formula & space group & system & functional & remark & top zone-centre optical mode [cm^-1] & observed \\
\hline
ordered Hf$_{0.5}$Ti$_{0.5}$Nb$_4$ & Cmmm & +4.5% equibiaxial strain in (010), other strain components zero & r2SCAN meta-GGA & without LO-TO splitting & 199 & - \\
B20 CoSi & - & +1.5% uniaxial strain parallel to [111] & DFT (PBEsol) & without LO-TO splitting & 436 & unstrained CoSi (P213): highest zone-centre phonon 420 cm⁻¹ (single crystal, infrared reflectivity) \\